Within PBEsol, Al<sub>2</sub>Dy<sub>6</sub>O (Fm-3m, #225) is found to have an atomic volume of 23.4 A^3/atom. Within bond-order (force field), ordered Cd<sub>0.6</sub>Zn<sub>0.4</sub>Te (Cm, #8) is found to have a Hill shear modulus of 19.48 GPa, a VRH-averaged elastic modulus E of 50.82 GPa, a Poisson's ratio (Hill) of 0.305, a polycrystalline longitudinal sound velocity of 3.433 km s⁻¹, an isotropic aggregate V<sub>S</sub> of 1.819 km s⁻¹ and a θ<sub>D</sub> from elastic constants of 192.3 K. 15R-zinc(II) sulfide (R3m, #160) (-1.5% strain applied along the [0001] axis) was studied in HSE06, where its atomic volume equals 19.9 A^3/atom. Experiment gives unstrained ZnS (15-layer polytype, R3m) a volume of 19.85 Å³/atom (diffraction). Within PET-MAD-S 1.6 (machine-learned potential), Ge<sub>6</sub>SSe<sub>2</sub>Te<sub>3</sub> (C2/m, #12) is found to have a heat of formation of -0.06 eV atom⁻¹. hafnium monosulfide (HfS) (P6<sub>3</sub>/mmc, #194) was studied in LDA, where its atomic volume equals 16.2 A^3/atom. Within AM05, GaZnTi<sub>2</sub> (P4/mmm, #123) (+2.4% equibiaxial strain in (001)) is found to have an electronic DOS in a window of about ±0.2 eV centered on the Fermi energy of 0.878 states/eV per atom, a mean carrier speed at the Fermi energy of 2.409 10⁵ m/s, an E<sub>strain</sub> of 5.637 meV per atom and a ⟨σ<sub>∥</sub>⟩ (tension positive) of 2.480 GPa. Ca<sub>8</sub>Te<sub>3</sub>SeH<sub>8</sub> (C2/m, #12) was studied in PET-OMat-S (machine-learned potential), where its heat of formation equals -1.03 eV atom⁻¹. C<sub>11</sub>H<sub>8</sub>BrN<sub>3</sub>O (P-1, #2) (under an applied pressure of 4 GPa) was studied in rVV10 (remark: doubtful), where its electron effective mass equals 2.40 m₀. Within PBEsol, RhCu5 (Amm2) is found to have an atomic volume of 12.0 A^3/atom. Within SCAN, Zr2IrRu3 (R-3m) (+1.5% biaxial strain in the (0001) plane) (remark: doubtful: the average over energy may be far from the value at the Fermi level itself, and can even change the other way) is found to have an electronic DOS in a window of about ±0.2 eV centered on the Fermi energy of 1.129 states/eV per atom. CuAuMn (I4mm, #107) was studied in rSCAN, where its electronic DOS in a window of about ±0.2 eV centered on the Fermi energy equals 0.261 states/eV per atom, its mean carrier speed at the Fermi energy equals 8.828 10⁵ m/s, its spin polarisation in the vicinity of the Fermi level equals 6.80 % and its maximum local spin moment equals 3.850 μ_B. CaRh3Ge2 (P6/mmm) (-3% uniaxial strain along [0001]) was studied in r2SCAN, where its computed energy gap equals 0.00 eV.